[SevenNet-l3i5 (machine-learned potential)] InTl2 (I4/mmm): volume = 30.3 Å³/atom
[HSE] kotulskite (palladium monotelluride), biaxially strained by -0.5% in the (0001) plane: volume = 21.2 Å³/atom; vs expt.: unstrained PdTe (P63/mmc): volume = 21.17 Å³/atom (diffraction)